DFT results

O3-lithium cobalt dioxide was studied in PBEsol (remark: doubtful), where its computed smallest valence-to-conduction band gap at the same k-point equals 1.015 eV.
TiMo2WTe8 in Pmm2 (+3% biaxial strain in the (010) plane) was studied in rev-vdW-DF2, where its DOS within ~0.4 eV of E_F equals 0.401 states/eV per atom, its strain energy equals 17.46 meV/atom and its average in-plane stress (σ_xx + σ_yy)/2 (tensile > 0) equals 3.665 GPa.
Within PBE+D3(BJ), Al2AsP in P-4m2 (-1.5% uniaxial strain along [001]) (remark: without LO-TO splitting) is found to have a highest phonon wavenumber at q = 0 (without LO–TO splitting) of 425 1/cm.
Experiment gives Mg0.5Zn0.5O (alloy, P63mc) a band gap of 4.5 eV (film). ordered Mg0.5Zn0.5O in No. 123 ((001)-plane biaxial strain: +1.5%, cell clamped out of plane) was studied in PBEsol, where its computed smallest valence-to-conduction band gap at the same k-point equals 2.564 eV.
Within LDA, Cs2Cd2Sb2SeS5 in Cm is found to have a calculated density of 4.826 g/cm3, a mean nearest-neighbour distance of 2.674 Å, a length of lattice vector a of 15.03 Å, a unit-cell parameter b of 4.085 Å, a lattice parameter c of 10.91 Å and an interaxial angle β in the conventional cell of 91.41 degrees.
In the lab, Si (R-3) shows a bulk modulus of 108 GPa (Si-XII (r8), pressure derivative fixed at 5, compression). elemental silicon-XII was studied in CHGNet 0.3.0 (machine-learned potential), where its incompressibility equals 33 GPa.
Within PET-OMat-S+D3(BJ) (machine-learned potential), SnO in Pmn21 (+0.5% uniaxial strain along [001]) is found to have a strain energy of 0.002 meV/atom and a uniaxial stress (tension positive) of 0.022 GPa.
Within PBEsol, CoZnAl in No. 216 is found to have a calculated density of 5.807 g/cm3, a mean nearest-neighbour distance of 2.413 Å, a length of lattice vector a of 5.573 Å and an average distance from the Co site to its 8 nearest neighbors of 2.413 Å.